{"compound": "ordered Sn0.5Si0.5N", "space_group": "#64", "method": "r²SCAN", "atomic volume [Å³ per atom]": 15.4}
{"compound": "Li8Ba", "space_group": "P-3m1", "method": "r²SCAN", "atomic volume [Å³ per atom]": 27.3}
{"compound": "Ni2VP2", "space_group": "#166", "method": "r²SCAN", "atomic volume [Å³ per atom]": 12.2}
{"compound": "NiTiZr", "space_group": "#74", "method": "r²SCAN", "atomic volume [Å³ per atom]": 16.4}
{"compound": "barium calcium tungsten oxide (Ba2CaWO6)", "space_group": "#225", "method": "HSE", "atomic volume [Å³ per atom]": 14.8, "experimental value": "Ba2CaWO6 (I4/m): volume = 14.76 Å³/atom (diffraction)"}
{"compound": "orthorhombic silicon(IV) selenide", "space_group": "#72", "method": "r²SCAN+rVV10", "atomic volume [Å³ per atom]": 28.0, "experimental value": "volume = 28.25 Å³/atom (diffraction)"}
{"compound": "ZrB2O4F2", "space_group": "#38", "method": "HSE", "atomic volume [Å³ per atom]": 15.3}
{"compound": "auric bromide (AuBr3)", "space_group": "#14", "method": "r²SCAN+rVV10", "atomic volume [Å³ per atom]": 30.1}
{"compound": "OsTcZr2", "space_group": "#123", "method": "r²SCAN", "atomic volume [Å³ per atom]": 17.5}
{"compound": "MgS2", "space_group": "#58", "method": "r²SCAN", "atomic volume [Å³ per atom]": 19.4}
{"compound": "cubic perovskite caesium magnesium chloride", "method": "r²SCAN", "atomic volume [Å³ per atom]": 26.2}
{"compound": "SnPdAc", "space_group": "#44", "method": "r²SCAN", "atomic volume [Å³ per atom]": 26.9}